First-principles data

Formula	Space group	Case	Theory	Remark	Result	measured
Sc4Y2O9	R3	-	HSE06	-	calculated widest gap near the Fermi level 5.353 eV; calculated gap between filled and empty levels 5.353 eV	-
RuIr2	No. 164	(0001) slab, 20.1 Å film	PW91	-	density of states within about 0.2 eV of the Fermi level 1.022 states/eV per atom	-
SnGeSi	No. 156	V_Si^{0} center (next to 4 Sn), 24-atom cell	PBEsol	-	density of states within about 0.4 eV of the Fermi level 0.210 states/eV per atom	-
α-Zr	P63/mmc	neutral H interstitial, 36-atom cell, from the pure elements	PBE	doubtful: it includes the strain energy of another functional's geometry	formation energy -0.4 eV	-
Na2SnBi5	No. 139	-	PBEsol	-	volume 29 Å³ per atom	-
BN (boron nitride)	-	freestanding sheet	RPBE	-	ionization potential 5.8 eV	-
rock-salt aluminum nitride	-	(110) slab, 15.7 Å film	LAK	doubtful: it includes the strain energy of another functional's geometry	surface energy 3.4 J/m²	-
wurtzite gallium(III) phosphide	No. 186	-	PBE	-	volume 21 Å³ per atom	GaP (F-43m): volume = 20.24 Å³/atom (diffraction)
CoPtGe2	No. 31	(100) slab, 3.6 Å film	PBE	-	density of states within about 0.2 eV of the Fermi level 0.971 states/eV per atom	-
delta-titanium dihydride	No. 225	C_i^{0} center, 48-atom cell, Ti-rich	r²SCAN+rVV10	doubtful: it includes the strain energy of another functional's geometry	formation energy 1.9 eV	-
GaAl2As3	P3m1	(11-20) surface, 6.0 Å film	r2SCAN	-	mean distance to the nearest neighbour 2.437 Å; distance between the film's outermost nuclei 4.474 Å; shortest distance between two atoms 2.419 Å	-
ScInGa2O6	No. 146	-	SevenNet-0 (machine-learned potential)	-	elastic constant C44 54.53 GPa; highest zone-centre vibration of the computed cell 613.3 cm⁻¹; energy of mixing from ScIn3O6 and ScGa3O6 in the R3 structure 11.80 meV/atom; Poisson's ratio (Hill average) 0.328; longitudinal speed of sound in a polycrystal 6.482 km/s; transverse speed of sound in a polycrystal 3.280 km/s	-
YMnSi	No. 129	-	PBEsol	-	lattice constant a 3.881 Å; lattice constant c 7.066 Å; density 5.366 g/cm³; mean distance to the nearest neighbour 2.567 Å; shortest distance between two atoms 2.404 Å	a = 3.97, c = 7.15 Å (powder)
SnGe2	No. 156	V_Sn^{0} center (site 2 of 2), 24-atom cell	PBE+D3	-	density of states within about 0.4 eV of the Fermi level 0.237 states/eV per atom	-
TaMoSe3Te	No. 156	Nb_Mo center, 1 in 4	rVV10	doubtful	density of states within about 0.4 eV of the Fermi level 0.568 states/eV per atom	-
SnSSe	P3m1	sheet, 2 layers	PBE+D3(BJ)	-	calculated smallest direct gap 1.169 eV	-
NaI (sodium iodide)	No. 225	(110) slab, 4.5 Å film	HSE06	-	calculated smallest direct gap 4.431 eV	bulk NaI (Fm-3m): band gap = 5.9 eV
ordered Sc0.8In0.2N	No. 139	-	PBEsol	-	volume 11 Å³ per atom	-
ordered W0.5Mo0.5	No. 65	(010) slab, 8.9 Å film	PBEsol	-	density of states within about 0.2 eV of the Fermi level 0.812 states/eV per atom	-
AlPN2	No. 12	freestanding sheet, 2 layers	PBE0@PBE	-	calculated band gap 3.3 eV	-
MnTiSe3	R3m	-	rev-vdW-DF2	not the ground state	volume 21 Å³ per atom	-
A-type Lu2O3	P-3m1	(0001) surface, 11.4 Å film	r2SCAN	-	ionization potential 6.7 eV	-
Li3Bi (lithium bismuthide)	No. 194	(0001) slab, 4.3 Å film	PBE	-	surface energy 0.4 J/m²	-
InGaSbBi	No. 160	-	PET-MAD-S 1.6 (machine-learned potential)	-	elastic constant C44 20.10 GPa	-